Simulation summary

Within DFT (PBEsol), K2NiO2 [I4/mmm] (-3% biaxial strain parallel to (001), zero out-of-plane strain) is found to have a lowest optical phonon frequency at Γ (imaginary shown as negative) of 89.32 cm⁻¹. Within PET-OMAD-S (machine-learned potential), MoSi6TaZr [P2] is found to have a lowest optical phonon frequency at Γ (imaginary shown as negative) of 126.3 cm⁻¹. Within PET-OMat-S (machine-learned potential), CoFePt2 [Cmmm] is found to have a lowest optical phonon frequency at Γ (imaginary shown as negative) of 52.33 cm⁻¹. Within PET-MAD-S 1.6 (machine-learned potential), C2Hf2NZr [P3m1] is found to have a lowest optical phonon frequency at Γ (imaginary shown as negative) of 105.0 cm⁻¹. Within MACE-MPA-0 (machine-learned potential), Al2AsLaO6 [R32] is found to have a lowest optical phonon frequency at Γ (imaginary shown as negative) of -231.3 cm⁻¹. Within DFT (PBE), tausonite (O3SrTi) ([001] axis strained by +1.5%, remaining dimensions unchanged) is found to have a lowest optical phonon frequency at Γ (imaginary shown as negative) of -199.3 cm⁻¹ and a mean electronic dielectric constant ε_∞ of 6.369. Measurements on unstrained O3SrTi (cubic perovskite, Pm-3m) find an electronic permittivity of 5.1 (single crystal, ellipsometry). Al3As2Sb [P3m1] (-1% equibiaxial strain in (0001)) was studied in SevenNet-0+D3(BJ) (machine-learned potential), where its lowest optical phonon frequency at Γ (imaginary shown as negative) equals 26.65 cm⁻¹. Al4AsGaP4 [R3m] was studied in r2SCAN meta-GGA, where its lowest optical phonon frequency at Γ (imaginary shown as negative) equals 60.79 cm⁻¹, its mean electronic dielectric constant ε_∞ equals 7.899, its long-wavelength index of refraction (isotropic average) equals 2.811 and its birefringence (n_e − n_o) equals -0.007. Within DFT (PBEsol), MgSe2Zn [R3m] is found to have a lowest optical phonon frequency at Γ (imaginary shown as negative) of 49.69 cm⁻¹. Within DFT (PBE), a sheet of NiO is found to have a lowest optical phonon frequency at Γ (imaginary shown as negative) of 38.03 cm⁻¹. IrO2 [P42/mnm] (+1.5% equibiaxial strain in (001)) was studied in vdW-DF-C09, where its lowest optical phonon frequency at Γ (imaginary shown as negative) equals 162.8 cm⁻¹. Within PET-OMat-S+D3(BJ) (machine-learned potential), Ge3N8Sn3 [Pm] is found to have a lowest optical phonon frequency at Γ (imaginary shown as negative) of -27.84 cm⁻¹. hcp Y (uniaxial [11-20] strain of -0.75%) was studied in DFT (PBEsol), where its lowest optical phonon frequency at Γ (imaginary shown as negative) equals 88.87 cm⁻¹. Within DFT (PBEsol), KCuH3 [I4/mcm] (+2.4% uniaxial strain along [110]) (remark: doubtful: the cells may differ in a second way, such as a distortion that only some of them made, so their differences needn't come from the stated change) is found to have a lowest optical phonon frequency at Γ (imaginary shown as negative) of 70.84 cm⁻¹. Within PET-OMat-S (machine-learned potential), LiFeC2O6 [R32] is found to have a lowest optical phonon frequency at Γ (imaginary shown as negative) of 64.33 cm⁻¹. Within PET-OMAD-S (machine-learned potential), Ge3Se2Te [Immm] is found to have a lowest optical phonon frequency at Γ (imaginary shown as negative) of -90.49 cm⁻¹.